Computed values

monoclinic GeSnO4 (C2) | DFT (PBEsol) | mean distance from Sn to its 4 nearest neighbours: 1.954 Å
trigonal TiMoN2 (P3m1), neutral vacant Mo site (site 1 of 2), supercell size: 32 atoms | WC | density of states within about 0.4 eV of the Fermi level: 0.472 states/eV per atom | net spin moment of the cell: 0.001 μB | largest spin moment on one atom: 0.000 μB
orthorhombic Ba2CdAs2 (Cmc21) | DFT (PBEsol) | formation energy: -1.0 eV per atom
monoclinic In2Ga5P5As2 (Cm) | DFT (PBE) | lattice constant a: 6.984 Å | lattice constant b: 4.032 Å | lattice constant c: 23.22 Å
rhombohedral In4PAs3 (R3m), neutral vacant P site, 32 atoms per supercell, pure elements as reference | DFT (PBE) (remark: doubtful: it includes the strain energy of another functional's geometry) | formation energy: 2.0 eV
(11-20) hexagonal indium nitride surface, 3.6 Å thin film | DFT (PBE) | calculated smallest direct gap: 1.280 eV [measured: bulk InN (P63mc): band gap = 0.7 eV (approximate)]
(11-20) rhombohedral SnSiC2 surface (R3m), 5.0 Å thin film | HSE06@PBE | calculated smallest direct gap: 0.786 eV
(11-20) trigonal In3As2Sb surface (P3m1), 4.4 Å thin film | DFT (PBEsol) | surface energy: 0.4 J/m²
monoclinic HfZr2TiSi4 (Pm), Mo atom occupying a Ti lattice site, sublattice concentration 1/4 | DFT (PBEsol) | density of states within about 0.4 eV of the Fermi level: 0.367 states/eV per atom
chalcopyrite CuGaSe2 (I-42d), (110) surface, 13.8 Å film | r2SCAN meta-GGA | electron affinity: 4.0 eV [measured: CuGaSe2 (I-42d): electron affinity = 4 eV]
Cr3Si (Pm-3n), Ga substituting for Si, 1 in 8 | DFT (PBEsol) | lattice constant a: 4.474 Å | mean distance from the doped site to its 12 nearest neighbours: 2.525 Å | change in volume per atom: 0.559 %
(100) tetragonal Co2ZrSi2 surface (I4/mmm), 7.4 Å thin film | DFT (PBEsol) | surface energy: 2.9 J/m²
(11-20) rhombohedral AuGaPAs surface (R3m), 5.8 Å thin film | DFT (PBE) | ionization potential: 5.0 eV
(010) orthorhombic Ti3Cu2Al surface (Pmmn), 8.3 Å thin film | r2SCAN meta-GGA (remark: doubtful: it includes the strain energy of another functional's geometry) | surface energy: 2.1 J/m²
rhombohedral Ga3Al2N5 (R3m), neutral vacant Al site (site 2 of 2), 40 atoms per supercell, pure elements as reference | DFT (PBEsol) (remark: doubtful: two programs disagree under PBEsol) | formation energy: 8.9 eV
hexagonal WMoSe4 (P-6m2) | r2SCAN meta-GGA | calculated widest gap near the Fermi level: 1.016 eV | calculated gap between filled and empty levels: 1.016 eV [measured: Mo0.5W0.5Se2 (monolayer, P63/mmc): optical gap = 1.65 eV (monolayer, 12 K, photoluminescence)]